[PBEsol+D3] cadmium zinc mercury telluride (Cd4ZnHgTe6) (Pm): effective mass of electrons = 0.05 m_0
[HSE06@PBE] Cs2PtI6 (Fm-3m), (111) surface, 13.0 Å film: calculated Eg = 1.53 eV; vs lab value: bulk Cs2PtI6 (Fm-3m): optical gap 1.3 eV (powder, UV-vis-NIR with integrating sphere)
[DFT (PBEsol)] PdPb4 intermetallic (Ccce), (110) surface plane, 11.8-Å-thick slab (remark: doubtful): density of states within about 0.2 eV of the Fermi energy = 0.451 states/eV per atom
[SevenNet-0 (machine-learned potential)] La2ScAlO6 (I4/m): mean atomic volume = 12.2 Å³/atom
[r2SCAN meta-GGA] titanium monosilicide (TiSi) (Cmmm), (100) surface plane, 10.9-Å-thick slab: density of states within about 0.2 eV of the Fermi energy = 0.573 states/eV per atom
[DFT (PBE)] Si2GeSn (P-4m2), neutral V_{Si} center, biaxial ε∥ = +2.4% on (001), 32 atoms/cell: calculated HOMO-LUMO gap = 0.000 eV
[DFT (PBEsol)] monoclinic Cr5Te8, neutral V_{Cr} center (site 2 of 3), calculated in a cell of 26 atoms: density of states within about 0.4 eV of the Fermi energy = 0.482 states/eV per atom, spin polarisation in the vicinity of the Fermi level = 48.62 %, total magnetic moment per cell = 23.12 Bohr magnetons, maximum site-projected spin moment = 2.829 Bohr magnetons
[DFT (PBEsol)] TiTaSi4 (F222): unit cell dimension a = 4.778 Å, b = 8.252 Å, c lattice constant = 8.562 Å, density ρ = 6.712 g/cm³, average distance from each atom to its closest neighbor = 2.530 Å, minimum distance between any two atoms = 2.513 Å
[DFT (PBEsol)] magnesium zinc oxide (Mg2ZnO3) (P-3m1), Cu_{Zn} center, site fraction 1/4: substitution energy = 2.22 eV
[EAM (force field)] L12 Ni3Fe(111) surface, 8.2-Å-thick slab: surface energy γ = 1.66 J/m2
[optB86b-vdW] TaMo intermetallic (R-3m): density of states within about 0.4 eV of the Fermi energy = 0.775 states/eV per atom
[MS2] lithium silver chloride (LiAgCl2) (P4/mmm), (110) surface plane, 8.0-Å-thick slab: ionisation energy = 4.91 eV